{"formula": "γ-CuBr", "sg": "F-43m", "xc": "r²SCAN", "lattice constant a [Å]": 5.658, "observed": "a = 5.69 Å (γ, 298 K)"}
{"formula": "double perovskite Ca2AlNbO6", "xc": "PBE+D3", "lattice constant a [Å]": 5.360, "lattice constant b [Å]": 5.435, "lattice constant c [Å]": 9.301, "cell angle β [degrees]": 125.05, "observed": "a = 5.374, b = 5.414 Å (X-ray powder diffraction, on the paper's own axes)"}